Computed values

We ran DFT (PBEsol) on Co2Pd in P-3m1, No. 164 (ε_biax = -1% in the (0001) plane) (remark: without LO-TO splitting) and found that its highest Γ-point phonon frequency is 298 cm-1. We ran DFT (PBEsol) on NiFe in Pm-3m (remark: without LO-TO splitting) and found that its highest Γ-point phonon frequency is 214 cm-1. We ran SCAN on cubic SrZrO3 in Pm-3m, No. 221 (remark: without LO-TO splitting) and found that its highest Γ-point phonon frequency is 585 cm-1. When KLaTi2O6 in P4/mmm, No. 123 (sheared by +3.6% between the [100] and [001] axes) is calculated with DFT (PBEsol) (remark: without LO-TO splitting), the highest Γ-point phonon frequency is 736 cm-1. When ZrGeO4 in C2/m, No. 12 (lattice fixed to that of ZrTiO4) is calculated with MACE-MPA-0 (machine-learned potential) (remark: without LO-TO splitting), the highest Γ-point phonon frequency is 779 cm-1. Measurements on unstrained ZrGeO4 (I41/a) find a highest zone-centre phonon of 802 cm⁻¹ (powder, Raman spectroscopy). When Ga2Al3As5 in I-4m2, No. 119 (under biaxial strain of +1.6% in the (001) plane, other dimensions fixed) is calculated with DFT (PBE) (remark: without LO-TO splitting), the highest Γ-point phonon frequency is 362 cm-1. When HfZrSi2S8 in I-4m2, No. 119 is calculated with MACE-MPA-0 (machine-learned potential) (remark: without LO-TO splitting), the highest Γ-point phonon frequency is 507 cm-1. When Li2BaSrCl6 in P4/mmm, No. 123 is calculated with PET-MAD-S 1.6 (machine-learned potential) (remark: without LO-TO splitting), the highest Γ-point phonon frequency is 372 cm-1. When WTiN in Pmn21, No. 31 is calculated with PET-OMat-S (machine-learned potential) (remark: without LO-TO splitting), the highest Γ-point phonon frequency is 632 cm-1. We ran MACE-MPA-0+D3(BJ) (machine-learned potential) on PbHg2I6 in R3m (remark: without LO-TO splitting) and found that its highest Γ-point phonon frequency is 133 cm-1. When LaAlPAs in P3m1, No. 156 (lattice fixed to that of InAlPAs) is calculated with MACE-MPA-0 (machine-learned potential) (remark: without LO-TO splitting), the highest Γ-point phonon frequency is 396 cm-1. We ran DFT (r2SCAN) on GaAl2P3 in P3m1, No. 156 (ε_biax = -2.4% in the (0001) plane) (remark: without LO-TO splitting) and found that its highest Γ-point phonon frequency is 463 cm-1. When L10 PdZn in P4/mmm, No. 123 ([001] axis strained uniaxially by +1.6%) is calculated with PET-MAD-S 1.6 (machine-learned potential) (remark: without LO-TO splitting), the highest Γ-point phonon frequency is 199 cm-1. When wurtzite ZnSe in P63mc is calculated with PBE+D3(BJ) (remark: without LO-TO splitting), the highest Γ-point phonon frequency is 222 cm-1. Experimentally, ZnSe (zinc blende, F-43m) has a highest zone-centre phonon of 205 cm⁻¹ (powder, 300 K, Raman scattering). We ran DFT (PBEsol) on TlCu7O4 in C2/m (remark: without LO-TO splitting) and found that its highest Γ-point phonon frequency is 691 cm-1. When MnCl2 in P-3m1, No. 164 (lattice fixed to that of NiCl2) is calculated with rev-vdW-DF2 (remark: without LO-TO splitting), the highest Γ-point phonon frequency is 285 cm-1. Experiment gives unstrained MnCl2 (R-3m) a highest zone-centre phonon of 234.5 cm⁻¹ (298 K, A1g mode, Raman).